PdAu (R-3m), +3.6% biaxial strain in the (10-10) plane by DFT-PBEsol -> strain normal to the (10-10) plane -3.971 %
hexagonal SbNbP2Cl2 (P-6m2) by PBE+D3(BJ) -> density of states within about 0.2 eV of the Fermi level 0.501 states/eV per atom
rhombohedral LaOF (R-3m) by r²SCAN+rVV10 -> volume 15.7 Å³ per atom [expt.: volume 15.96 Å³/atom (diffraction)]
hexagonal Cd-Bi compound Cd2Bi (P6/mmm) by PET-OMat-S (machine-learned potential) -> lowest optical phonon at the zone centre (negative if imaginary) -36.48 cm⁻¹